Calculated properties

compound & space group & system & theory & remark & result & experimental value \\
\hline
MgNi2O3 & C2/m & - & optPBE-vdW & doubtful: it includes the strain energy of another functional's geometry & ΔHf -1.55 eV per atom & - \\
HfRhBi & F-43m & - & PBEsol & without LO-TO splitting & top zone-centre optical mode 188 cm^-1 & - \\
Fe3Se & Cmcm & - & PBEsol+DMFT & - & maximum PM-phase persistent d-shell moment 2.546 μ_B; largest equal-time local magnetic moment of any d shell 2.763 μ_B & - \\
Sn2Ge2Se3Te & Pm & - & LDA & - & computed band gap Eg 0.39 eV & - \\
SrCoO6I & P312 & - & BLYP & without LO-TO splitting & top zone-centre optical mode 613 cm^-1 & - \\
TiRh2In & Fm-3m & at the lattice parameters of MgRh2In & HSE06 & - & computed band gap Eg 0.00 eV & - \\
MgHgTe2 & Pmn21 & - & HSE06 & - & theoretical density 6.248 g/cm³; nearest-neighbor distance averaged over all atoms 2.771 Å; a-axis lattice constant 4.277 Å; unit-cell edge length b 8.689 Å; unit cell dimension c 6.867 Å; mean radius of the first coordination shell around the tellurium site 2.902 Å & - \\
LiBa2AgBr6 & R3 & - & r2SCAN & without LO-TO splitting & top zone-centre optical mode 213 cm^-1 & - \\
TiRuRh2 & P4/mmm & - & r2SCAN & - & mean atomic volume 14.0 Å^3/atom & - \\
HfO2 & P4_2/nmc & biaxially strained by +2.4% in the (100) plane & PET-MAD-S 1.6+D3(BJ) (machine-learned potential) & - & elastic strain energy 11.95 meV per atom; average of the two in-plane principal stresses (tension taken as positive) 6.698 GPa & - \\
alpha-quartz GeO2 & P3_121 & biaxially strained by +3% in the (0001) plane & HSE06 & - & computed minimum vertical band gap 5.512 eV; elastic strain energy 5.322 meV per atom; average of the two in-plane principal stresses (tension taken as positive) 1.995 GPa & unstrained GeO2 (hexagonal, quartz type, P3121): band gap = 6.6 eV \\
CaAgSI & R-3m & - & rVV10 & - & mh* (harmonic average over directions) 1.048 m₀; polycrystalline shear modulus in the Voigt-Reuss-Hill approximation 13.64 GPa; Hill-averaged Young's modulus 35.59 GPa; C11 60.04 GPa; C12 23.82 GPa & - \\
GaSeI & C2/m & at the lattice parameters of AlSeI & HSE06+D3 & - & computed band gap Eg 2.06 eV & - \\
Rh7Ga & Fm-3m & - & r²SCAN+SOC & - & mean atomic volume 13.7 Å^3/atom & - \\
ZrPd3B & Pm-3m & - & r2SCAN & - & lowest optical phonon frequency at Γ (imaginary shown as negative) -87.26 cm^-1 & - \\
CaSnN2 & I-42d & - & LDA & - & computed minimum vertical band gap 1.287 eV & CaSnN2 (R-3m): band gap = 2.3 eV (UV-vis diffuse reflectance) \\
CsKAg2ZrS4 & P2 & +2.4% biaxial strain parallel to (010), zero out-of-plane strain & HSE06 & - & computed band gap Eg 2.80 eV & - \\
zinc-blende BeSe & F-43m & -1.5% biaxial strain in the (001) plane & r²SCAN-L & - & mean atomic volume 16.9 Å^3/atom & - \\
Ru2InSn & P4/mmm & - & HSE06 & - & DOS within ~0.2 eV of EF 0.237 states/eV per atom; polycrystalline shear modulus in the Voigt-Reuss-Hill approximation 102.2 GPa; Hill-averaged Young's modulus 261.9 GPa; C11 332.4 GPa; C12 136.2 GPa; C13 128.8 GPa & - \\
CaAsN & P2_1/m & - & LDA & - & lowest optical phonon frequency at Γ (imaginary shown as negative) 85.42 cm^-1 & - \\
InZnGaAl2 & I4mm & - & PBEsol & - & mean atomic volume 18.8 Å^3/atom & - \\
YPb2 & Cmcm & - & LDA & without LO-TO splitting & top zone-centre optical mode 161 cm^-1 & - \\
Lu3GaInN5 & Imm2 & - & PET-OMat-S+D3(BJ) (machine-learned potential) & - & lowest optical phonon frequency at Γ (imaginary shown as negative) -134.3 cm^-1 & - \\
Rb4AuHCl2 & P2/m & - & r²SCAN+D3(BJ)-ATM & without LO-TO splitting & top zone-centre optical mode 450 cm^-1 & - \\
HgGa2S2Se2 & C2 & - & evGW0@r²SCAN & - & computed band gap Eg 2.45 eV & - \\
stannite Cu2CdGeSe4 & I-42m & - & r²SCAN+D3(BJ)-ATM & - & computed minimum vertical band gap 0.194 eV & band gap = 1.2 eV (α, stannite type) \\
PdAl2 & I4/mmm & - & optPBE-vdW & without LO-TO splitting & top zone-centre optical mode 383 cm^-1 & - \\
Ga3AlAsSb3 & Pmm2 & biaxially strained by -1.2% in the (100) plane & r2SCAN & without LO-TO splitting & top zone-centre optical mode 341 cm^-1 & - \\
antiperovskite Ni3ZnC & - & - & HISS & - & computed band gap Eg 0.00 eV & - \\
GaAsO4 & Cmmm & - & LDA & - & lowest optical phonon frequency at Γ (imaginary shown as negative) 83.33 cm^-1 & - \\
SnCSi6 & Pmm2 & - & PET-OMat-S (machine-learned potential) & - & speed of sound (longitudinal, polycrystalline) 6.821 km/s; shear sound speed (polycrystalline) 3.898 km/s; Debye temperature from elastic wave velocities 485.5 K & - \\
In2Ga3As3Sb2 & R3m & at the lattice parameters of In2Ga3P3Sb2 & PBEsol & without LO-TO splitting & top zone-centre optical mode 272 cm^-1 & - \\